DFT results

Q: What does BLYP give for RhOsLa2Si4 [No. 38] (uniaxially strained by +2% along [100])?
A: The computed band gap Eg is 0.00 eV.

Task: estimate the PBEsol result for CoRuMo [No. 38] (+1% (001) biaxial strain).
Answer: computed band gap Eg 0.00 eV

Task: estimate the PBEsol result for AlRuO3 [No. 148].
Answer: mean density of states in a window of roughly ±0.2 eV centred on EF 0.400 states/eV per atom, spin polarization near EF -89.42 % and maximum atom-resolved spin moment 0.877 μB

Task: estimate the HISS result for NiCdRbCsF6 [No. 216] (AFM stacking of FM (111) layers).
Answer: computed band gap Eg 6.94 eV

Q: What does HISS+SOC give for AlGa3Ta4 [No. 25] (uniaxially strained by +1.5% along [001])?
A: The computed band gap Eg is 0.00 eV.

Q: What does GLLB-SC give for H3GaNF3 [No. 39] (+2.25% biaxial (010) strain at constant perpendicular cell length)?
A: The average electron effective mass is 0.61 m₀.

Task: estimate the HSE06 result for In2Ba3As2P2 [No. 8].
Answer: computed band gap Eg 0.77 eV

Q: What does r2SCAN give for ε1-Cu3Ge [Pmmn] (+1% uniaxial strain along [100])?
A: The unit cell dimension a is 4.221 angstrom, the cell parameter along the b axis is 5.217 angstrom, the lattice parameter c is 4.516 angstrom, the crystallographic density Dx is 8.793 g cm⁻³, the average distance from each atom to its closest neighbor is 2.573 angstrom and the shortest center-to-vertex distance in the Cu coordination polyhedron is 2.563 angstrom.
When Cu3Ge (Pmmn) is measured, a = 4.2 Å (on the paper's own axes).

Task: estimate the r2SCAN+rVV10 result for W3NbSe5Te3 [No. 156] (uniaxially strained by +1.5% along [0001]).
Answer: mean density of states in a window of roughly ±0.4 eV centred on EF 0.249 states/eV per atom, energy relative to the unstrained structure 0.701 meV/atom and axial stress under uniaxial loading (tensile positive) 0.629 GPa

Task: estimate the PBEsol result for GaAgLa [No. 194].
Answer: compression modulus 61 GPa

Task: estimate the LAK result for Sn4AgCo2 [No. 166].
Answer: computed band gap Eg 0.00 eV

Q: What does HISS give for NiPO4 [I41/a] (at 6 GPa)?
A: The net spin moment is 0.50 Bohr magnetons per atom.